DFT results

LiYPtSn in F-43m
functional: PET-OMat-S+D3(BJ) (machine-learned potential)
remark: without LO-TO splitting
top zone-centre optical mode: 336 cm-1

K2PbSe2 in P-3m1
functional: PET-OMAD-S (machine-learned potential)
remark: without LO-TO splitting
top zone-centre optical mode: 163 cm-1

SrAgO2 in P4/mmm, under uniaxial strain of +1.6% in the [001] direction
functional: HISS
remark: without LO-TO splitting
top zone-centre optical mode: 579 cm-1

Au2Ag3 in R-3m, on the lattice of Ni2Ag3
functional: SevenNet-l3i5 (machine-learned potential)
remark: without LO-TO splitting
top zone-centre optical mode: 220 cm-1

Lu2OSeF2 in R-3m
functional: r²SCAN
remark: without LO-TO splitting
top zone-centre optical mode: 544 cm-1

SrCoO6Br in P312, under uniaxial strain of -1% in the [0001] direction
functional: r²SCAN
remark: without LO-TO splitting
top zone-centre optical mode: 716 cm-1

Cs2Na2HfTe4 in C222
functional: r2SCAN+D3(BJ)
remark: without LO-TO splitting
top zone-centre optical mode: 228 cm-1

Li3F2Cl in P-3m1
functional: WC
remark: without LO-TO splitting
top zone-centre optical mode: 521 cm-1

Mg3V2O8 in Cmce, biaxial ε∥ = +1%, (100) plane
functional: GGA-PBEsol
remark: without LO-TO splitting
top zone-centre optical mode: 907 cm-1

Cs2Cd2SnTe4 in C2/m
functional: GGA-PBEsol
remark: without LO-TO splitting
top zone-centre optical mode: 159 cm-1

ZnO, +4.5% [1-100]/[11-20] shear strain
functional: LDA
remark: without LO-TO splitting
top zone-centre optical mode: 554 cm-1
observed: unstrained ZnO (P63mc): highest zone-centre phonon = 551.7 cm⁻¹ (single crystal, 10 K, inelastic neutron scattering)

SrAuCuSi2 in I-4m2
functional: GGA-PBEsol
remark: without LO-TO splitting
top zone-centre optical mode: 376 cm-1